{"compound": "WRe3S6Te2", "space_group": "P3m1, trigonal", "method": "rVV10", "cell volume per atom [Å3/atom]": 20.5}
{"compound": "TiZrBi", "space_group": "I4/mmm", "method": "PBEsol", "cell volume per atom [Å3/atom]": 21.6}
{"compound": "VPb2I6", "space_group": "C2/m", "method": "LDA", "cell volume per atom [Å3/atom]": 36.8}
{"compound": "Au2SiTe3", "space_group": "Cmc21, orthorhombic", "method": "r2SCAN+D3(BJ)", "cell volume per atom [Å3/atom]": 30.1}
{"compound": "CdSeO4", "space_group": "Pmn21, orthorhombic", "method": "PBEsol", "cell volume per atom [Å3/atom]": 13.5}
{"compound": "Al4NAs3", "space_group": "Amm2", "method": "r2SCAN", "cell volume per atom [Å3/atom]": 19.2}
{"compound": "Sr4SbPBr2", "space_group": "I-4m2", "method": "MS-B86bl", "cell volume per atom [Å3/atom]": 36.0}
{"compound": "LaCoPoO6", "space_group": "P312", "system": "+3% biaxial strain in the (0001) plane", "method": "PET-MAD-S 1.6 (machine-learned potential)", "cell volume per atom [Å3/atom]": 14.0}
{"compound": "bct In", "system": "+2% uniaxial strain along [001]", "method": "PBEsol+D3(BJ)", "cell volume per atom [Å3/atom]": 24.3, "experiment": "unstrained In (I4/mmm): volume = 26.02 Å³/atom (diffraction)"}
{"compound": "AgAlO2", "space_group": "I-42d, tetragonal", "method": "MACE-MPA-0 (machine-learned potential)", "cell volume per atom [Å3/atom]": 13.2, "experiment": "AgAlO2 (P63/mmc): volume = 11.09 Å³/atom (diffraction)"}
{"compound": "ordered Ga0.5Al0.5P0.25Sb0.75", "space_group": "Pmm2, orthorhombic", "method": "PBEsol", "cell volume per atom [Å3/atom]": 26.5}
{"compound": "ordered CGe0.5Si3.5", "space_group": "Imm2, orthorhombic", "method": "PET-OMat-S (machine-learned potential)", "cell volume per atom [Å3/atom]": 16.3}